Simulation summary

Formula & Symmetry & expt. & Theory & Remark & Result \\
\hline
TiNiP8 & P-31c & - & DFT-PBEsol & - & formation energy per atom -0.45 eV atom⁻¹ \\
NaLiCrO4 & Imma & - & DFT-r2SCAN & without LO-TO splitting & maximum zone-center phonon frequency (no LO-TO splitting) 917 cm-1 \\
HBO2 & P1 & HBO2 (P21/c): volume = 8.87 Å³/atom (diffraction) & DFT-r2SCAN & - & atomic volume 7.3 Å^3/atom \\
CsBa2SnS4Cl & I4/mcm & CsBa2SnS4Cl (α, monoclinic): density = 4.182 g/cm³ (calculated from X-ray cell) & r²SCAN+rVV10 & - & calculated density 4.25 g/cm3; energy above the lowest-energy combination of other phases -16 meV/atom; cohesive energy per atom 4.34 eV atom⁻¹ \\
Rb2ZnTiO4 & C2221 & - & DFT-HSE06 & - & calculated energy band gap 5.21 eV \\
PtHfO4 & Cmmm & - & GW (G0W0 from r²SCAN) & - & calculated energy band gap 2.34 eV \\
RbAuCl2 & I4/mcm & - & r²SCAN+rVV10 & - & net spin moment 0.00 μB per atom \\
TaO2(ClO2) & C2/m & - & r²SCAN+rVV10 & - & calculated density 5.28 g/cm3; energy above the lowest-energy combination of other phases 231 meV/atom; cohesive energy per atom 5.16 eV atom⁻¹ \\
ThWN3 & Pm-3m & - & HSE06, intrinsic part, bands filled at 300 K & - & HSE06 SHC -197 ħ/e S/cm; collinear spin Hall conductivity from HSE06 with spins parallel to the spin current 0 ħ/e S/cm \\
CsPdH4 & Cmcm & - & r²SCAN+rVV10 & - & net spin moment 0.00 μB per atom \\
CuCN & R3m & - & the Bethe-Salpeter equation (on r²SCAN's bands) & - & lowest singlet exciton binding energy from the Bethe–Salpeter equation 0.613 eV; energy of the first bright exciton relative to the lowest singlet exciton 0.000 meV; first bright exciton's total oscillator strength 2.68 per nm³; E(S1) − E(T1) 228.1 meV \\
MgH2 & C2/m & - & DFT-HSE06 & - & net spin moment 0.00 μB per atom \\